orthorhombic Ge2N2O (space group Cmc2_1), ε_[010] = +2%, uniaxial / BEEF-vdW / atomic volume 14 Å³/atom; vs expt.: unstrained Ge2N2O (Cmc21): volume 13.68 Å³/atom (diffraction)
rhombohedral MgCaS2 (space group R-3m) / PBEsol+D3(BJ) / atomic volume 19 Å³/atom
rhombohedral cadmium metagermanate (space group R-3c) / MACE-MPA-0 (machine-learned potential) / atomic volume 11 Å³/atom; vs expt.: CdGeO3 (C2/c): volume 13.41 Å³/atom (diffraction)
tetragonal GaAl4Sb5 (space group I-4m2) / PET-OMAD-S (machine-learned potential) / atomic volume 29 Å³/atom
ZrNi2Si2 (space group I4/mmm), -0.75% uniaxial strain along [001] / r2SCAN / atomic volume 14 Å³/atom; vs expt.: unstrained ZrNi2Si2 (I4/mmm): volume 13.61 Å³/atom (diffraction)
TeO3 (space group R-3c), +1.2% biaxial strain in the (0001) plane / PET-OMat-S (machine-learned potential) / atomic volume 12 Å³/atom; vs expt.: unstrained TeO3 (R-3c): volume 11.35 Å³/atom (diffraction)
monoclinic Nb3VO10 (space group Pm) / r²SCAN+D3(BJ) / atomic volume 12 Å³/atom
Ba3Sb2O8 (space group R-3m), +1.2% biaxial strain in the (0001) plane / PBEsol / atomic volume 17 Å³/atom
rhombohedral Hf2WAl3 (space group R-3m), ε_[0001] = +1.5%, uniaxial / HSE06 / atomic volume 18 Å³/atom
tetragonal FeCo4Al3 (space group P4/mmm) / HSE12s (remark: doubtful) / atomic volume 13 Å³/atom
tetragonal cesium tungstate (space group I-42m) / r2SCAN / atomic volume 33 Å³/atom
Zn3Al (space group C2/m), -2% biaxial strain in the (010) plane / r²SCAN+D4 (remark: doubtful: the k-mesh, or the interpolation on it, may be too coarse) / atomic volume 15 Å³/atom